| Compound | Space group | Case | expt. | Method | Remark | Result |
|---|---|---|---|---|---|---|
| Mg3ZnO4 | P4/mmm | -1.5% uniaxial strain along [100] | - | LDA | - | total energy per atom referenced to zero strain 2.161 meV per atom; stress along the uniaxial loading direction (positive for tension) -4.795 GPa |
| Cl$_{2}$HgI$_{2}$Pb$_{2}$ | Cm, monoclinic | - | - | r2SCAN+rVV10+SOC | - | CBM effective mass 0.27 m_0 |
| IrMo$_{2}$Pd$_{5}$ | Amm2, orthorhombic | - | - | MS-B86bl | - | theoretical band gap 0.0 eV |
| ordered Ba$_{2}$Sb$_{0.5}$As$_{0.5}$ | P4/mmm, tetragonal | - | - | PBEsol | - | ΔH$_{f}$ -0.9 eV/atom |
| Ag$_{2}$NiO$_{2}$ | R$\bar{3}$m, rhombohedral | - | Ag2NiO2 (C2/m): band gap = 0 eV (a metal, no gap) | HSE06 | doubtful: it relaxed to a cell whose proportions differ from the given one's by over 8% | theoretical band gap 0.0 eV |
| Ag$_{3}$AlGaSr | P6$_{3}$/mmc, hexagonal | - | - | r²SCAN | - | ΔH$_{f}$ -0.2 eV/atom |
| Cu$_{2}$Sc$_{3}$Zn | P4/mmm, tetragonal | - | - | AM05 | - | ΔH$_{f}$ -0.3 eV/atom |
| Zr3HfZn4 | P4/mmm | - | - | r2SCAN+SOC | - | average volume per atom 18 A^3/atom |
| Nb$_{2}$NiV$_{3}$ | R$\bar{3}$m, rhombohedral | - | - | r²SCAN | without LO-TO splitting | highest phonon wavenumber at q = 0 (without LO–TO splitting) 353 1/cm |
| RuZr$_{2}$ | P$\bar{3}$m1, trigonal | - | - | rev-vdW-DF2 | - | N(E) within ~0.2 eV of E$_{F}$ 1.164 states/eV per atom |
| AgCaCu$_{4}$ | F$\bar{4}$3m, cubic | - | - | HSE06 | doubtful: it includes the strain energy of another functional's geometry | ΔH$_{f}$ -0.1 eV/atom |
| Hf$_{2}$Mg$_{3}$Sc$_{6}$Ti | Cmmm, orthorhombic | - | - | HSE06 | - | theoretical band gap 0.0 eV |
| AgAlScZn | F$\bar{4}$3m, cubic | +3% biaxial strain in the (001) plane | - | r2SCAN+rVV10 | - | average v$_{F}$ 7.818 10⁵ m/s |
| MnO$_{3}$Si | R$\bar{3}$, rhombohedral | on the lattice of MnGeO3 | - | BLYP | - | largest local spin magnetic moment μ$_{spin}$ 4.535 Bohr magnetons |
| AlNi$_{5}$ | Cmmm, orthorhombic | -1.5% uniaxial strain along [001] | - | PBEsol | without LO-TO splitting | highest phonon wavenumber at q = 0 (without LO–TO splitting) 348 1/cm |
| CuGaSn | F-43m | - | - | r²SCAN | - | ΔH$_{f}$ 0.0 eV/atom |